r2SCAN run on GaMnO₄Rb (No. 44) finished: magnetic moment = 0.43 μB/atom
SCAN run on AlCo₄Fe₂In (No. 166) finished: magnetic moment = 1.30 μB/atom
PBE run on Fe3P (I-4) finished: magnetic moment = 1.41 μB/atom [lab value: saturation moment per atom = 1.44 μB (saturation, extrapolated)]
PBEsol run on Co₂Si (No. 139) finished: magnetic moment = 0.48 μB/atom
r2SCAN run on AgCo₃ (No. 47), biaxially strained by -3% in the (001) plane finished: magnetic moment = 1.35 μB/atom
r2SCAN run on InNi₂O₆Sb (No. 146), biaxially strained by +2% in the (0001) plane, cell otherwise fixed finished: magnetic moment = 0.00 μB/atom
PBE run on CuAs2O4 (P42/mbc) finished: magnetic moment = 0.14 μB/atom [lab value: saturation moment per atom = 0.15 μB (tetragonal trippkeite (schafarzikite type), 1.85 K, SQUID magnetization)]
PBEsol run on BiFeO₃ (No. 161) (remark: not the ground state; doubtful) finished: magnetic moment = 0.59 μB/atom [lab value: BiFeO3 (perovskite): saturation moment per atom = 0.01 μB (in a saturating field, 5 K, weak ferromagnetism of canted antiferromagnet, epitaxial film, SQUID magnetometry)]
PBE+U run on B₂Ca₂NiO₆ (No. 14) finished: magnetic moment = 0.18 μB/atom
WC+SOC run on CoPt (No. 221) finished: magnetic moment = 1.11 μB/atom [lab value: CoPt (P4/mmm): saturation moment per atom = 1.2 μB (magnetization)]
PBE run on CrMnSe₂ (No. 164), pressurized to 2.5 GPa (remark: not the ground state) finished: magnetic moment = 1.83 μB/atom
PBE run on O₆RuSnSr₂ (No. 127) finished: magnetic moment = 0.17 μB/atom